hcp cobalt metal (space group P6$_3$/mmc), spins parallel; AM05; near-Fermi-level density of states (DOS, window half-width ≈ 0.4 eV): 1.038 states/eV per atom; spin polarisation in the vicinity of the Fermi level: -39.49 %; highest spin moment of any atom: 1.530 Bohr magnetons; vs measured: Co (P63/mmc): ordered moment 1.71 μB (powder, for Co)
MoCu (space group R$\bar{3}$m); HSE06 (remark: doubtful: it includes the strain energy of another functional's geometry); formation energy per atom: 0.46 eV per atom
cubic lanthanum titanium trioxide; LDA; near-Fermi-level density of states (DOS, window half-width ≈ 0.2 eV): 0.376 states/eV per atom
MnB4 (space group Immm); PBEsol+DMFT; largest screened d-shell local moment in the paramagnetic phase: 0.442 Bohr magnetons; instantaneous d-shell moment (maximum over sites): 1.796 Bohr magnetons; quasiparticle mass enhancement: 1.972
Ge$_5$C$_3$ (space group P$\bar{4}$m2); HSE06; near-Fermi-level density of states (DOS, window half-width ≈ 0.2 eV): 0.087 states/eV per atom
Nb$_2$Co$_2$GaBi (space group I$\bar{4}$2d); HSE06; computed energy gap: 1.33 eV
VPt3Zn2 (space group P4/mmm), +1.6% biaxial strain in the (001) plane; r²SCAN; near-Fermi-level density of states (DOS, window half-width ≈ 0.2 eV): 0.525 states/eV per atom; strain-induced change in total energy: 6.107 meV atom⁻¹; direction-averaged in-plane stress σ$_{ip}$ (positive for tension): 4.186 GPa
MoO3-II (space group P21/m), +1.5% uniaxial strain along [100]; r2SCAN+rVV10; mean atomic volume: 12.4 Å³ per atom; vs measured: unstrained MoO3 (Pnma): volume 12.69 Å³/atom (diffraction)
CaZn2O3 (space group Immm); optB88-vdW; formation energy per atom: -2.10 eV per atom
Mg2FeH6 (space group Fm-3m); LDA; formation energy per atom: -0.50 eV per atom; vs measured: formation enthalpy -232.2 kJ/mol
Lu$_2$NbVO$_8$ (space group C2), at 1.5 GPa; PBEsol; optical transition energy (median): 7.015 eV
CaLaIr$_4$As$_4$ (space group P4/mmm), +1.5% biaxial strain in the (001) plane; PET-MAD-S 1.6 (machine-learned potential); strain-induced change in total energy: 5.199 meV atom⁻¹; direction-averaged in-plane stress σ$_{ip}$ (positive for tension): 3.094 GPa
Sc$_4$Al$_3$N$_7$ (space group R3m); HSE06; mean atomic volume: 10.0 Å³ per atom
CoSeS (space group Pmn21), spins ferromagnetic; optPBE-vdW (remark: doubtful: it includes the strain energy of another functional's geometry); formation energy per atom: -0.34 eV per atom
Ca3MgS4 (space group Cmmm); r²SCAN; formation energy per atom: -2.23 eV per atom
Na3Sr3Sb2Bi (space group P-62m); PET-OMat-S (machine-learned potential); lowest q = 0 optical phonon frequency ν$_{opt}$ (minus sign if imaginary): 54.65 cm⁻¹
In$_6$WO$_{12}$ (space group R$\bar{3}$), +1.5% biaxial strain in the (11-20) plane; r²SCAN; computed energy gap: 2.50 eV
RuPt$_2$Al$_4$ (space group C2/m); PBEsol; formation energy per atom: -0.57 eV per atom
AlNb$_2$Mo (space group P4/mmm); PET-OMat-S (machine-learned potential); Hill shear modulus: 53.95 GPa; modulus of elasticity (Hill average): 145.6 GPa; total energy with respect to the Immm structure: -28.11 meV atom⁻¹; Voigt-Reuss-Hill Poisson ratio ν$_{VRH}$: 0.350; aggregate compressional wave velocity V$_P$: 5.570 km/s; transverse acoustic velocity v$_T$ in polycrystalline form: 2.679 km/s
Ca$_2$NiO$_3$F (space group P4/nmm); PBEsol; near-Fermi-level density of states (DOS, window half-width ≈ 0.4 eV): 0.249 states/eV per atom; spin polarisation in the vicinity of the Fermi level: 29.74 %; Hill shear modulus: 46.70 GPa; modulus of elasticity (Hill average): 125.1 GPa; elastic modulus C$_{11}$: 216.8 GPa; elastic modulus C$_{12}$: 87.99 GPa
CoNi$_2$Ga (space group P4/mmm), -3% biaxial strain in the (001) plane; PBEsol; lowest q = 0 optical phonon frequency ν$_{opt}$ (minus sign if imaginary): 163.9 cm⁻¹
Hf$_4$SnC$_2$As (space group P$\bar{6}$m2); r²SCAN; lattice parameter a: 3.382 angstrom; unit-cell edge length c: 13.36 angstrom; mass density: 11.70 g cm⁻³; mean nearest-neighbor separation: 2.446 angstrom
AlB$_4$N$_5$ (space group Imm2); HSE06+BSE; spectral reflectance at 589 nm: 12.81 %; refractive index at a wavelength of 589 nm: 2.115
Ti$_2$WS$_4$Se$_2$ (space group Cm); PBEsol+DMFT; largest screened d-shell local moment in the paramagnetic phase: 0.069 Bohr magnetons; instantaneous d-shell moment (maximum over sites): 1.498 Bohr magnetons; quasiparticle mass enhancement: 1.042